First-principles data

When GaAs:Mg (N_Mg = 10^17.55 cm⁻³, T$_{growth}$ = 700 °C, anion share = 0.5) is calculated with HSE (33% exact exchange) defect energies in mass action (remark: an upper limit), the decimal logarithm of the compensation charge density in cm⁻³ is 12.
When La$_{3}$WO$_{6}$Cl$_{3}$ in P6$_{3}$/m is calculated with DD-r²SCANH with spin-orbit coupling, the calculated electronic band gap is 5.4 eV. When it is measured, the optical gap is 3.84 eV (powder, diffuse reflectance).
When ErNiSb in P4/nmm is calculated with DFT (r2SCAN) (remark: 4f moments left out), the total magnetic moment per atom is 0.0 μ_B/atom.
We ran DFT-PBE on LaIr in Fm-3m and found that its total magnetic moment per atom is 0.0 μ_B/atom.